crystal, symmetry, functional, remark, result, experiment
LuMn3B2, "P6/mmm, #191", DFT-r2SCAN, -, mass per unit volume 8.42 g/cm3; ΔE vs. competing phases 48 meV per atom; cohesive energy (E_coh) 4.75 eV/atom; total DOS at the Fermi energy 0.49 per eV per atom, -
TiNbN2, "P63/mmc, #194", DFT-PBEsol, -, modulus of rigidity 179 GPa; Young's modulus 452 GPa, -
ZnBeSe2, P-4m2, DFT-r2SCAN, -, mass per unit volume 4.85 g/cm3; ΔE vs. competing phases 27 meV per atom; cohesive energy (E_coh) 3.45 eV/atom, -
NaLa3Al6Th4Si6O10, "R3m, #160", DFT-r2SCAN, -, ΔHf -2.22 eV/atom, -
Rb2HgGe (311) surface, "Cmcm, #63", DFT-r2SCAN, perhaps lowered by a distortion, surface energy 0.35 J m⁻², -
HoPdGa, "Pnma, #62", "phonons alone in r2SCAN, at 300 K", -, r2SCAN electron mean free path at 300 K 4.2 nm, -
HfTaN2, "P63/mmc, #194", DFT-r2SCAN, -, modulus of rigidity 147 GPa; Young's modulus 381 GPa, -
ordered Mg0.2Zn0.8Te, "I-4, #82", HSEsol, -, net magnetization 0.00 Bohr magnetons per atom, -
Si3O6I, R-3m, G0W0@r2SCAN, -, calculated smallest vertical QP gap minus fundamental QP gap (G₀W₀ without e–h interaction) 0.00 eV, -
HgIn4Te3, "P2/c, #13", r2SCAN+rVV10, -, net magnetization 0.00 Bohr magnetons per atom, -
CaMgAlCN, "P3m1, #156", DFT-r2SCAN, -, calculated energy band gap 1.74 eV, -
BiSn2Te3, "Cmcm, #63", vdW-DF-cx, -, volume per atom 30.7 Å³ per atom, -
HfO2 (100) surface, "C2/m, #12", DFT-r2SCAN, -, ionization energy 8.00 eV, -
Ca3GeSe4 (01-18) surface, "R-3m, #166", r2SCAN+rVV10, -, surface energy 0.50 J m⁻², -
La4Ti3O12, R-3, DFT-r2SCAN, -, calculated energy band gap 3.44 eV, "band gap = 3.95 eV (powder, diffuse reflectance onset)"
Lu2O3, R-3c, DFT-r2SCAN, -, r2SCAN electronic dielectric constant 3.97, Lu2O3 (Ia-3): electronic permittivity = 4